First-principles data

TiAl3-type Pd3V, -1% (001) biaxial strain by HISS (remark: doubtful) => average volume per atom 15 Å³/atom [experiment: unstrained Pd3V (I4/mmm): volume 14.34 Å³/atom (diffraction)]
In4P2AsSb in P3m1, -1% biaxial strain in the (0001) plane by DFT-r2SCAN => average volume per atom 28 Å³/atom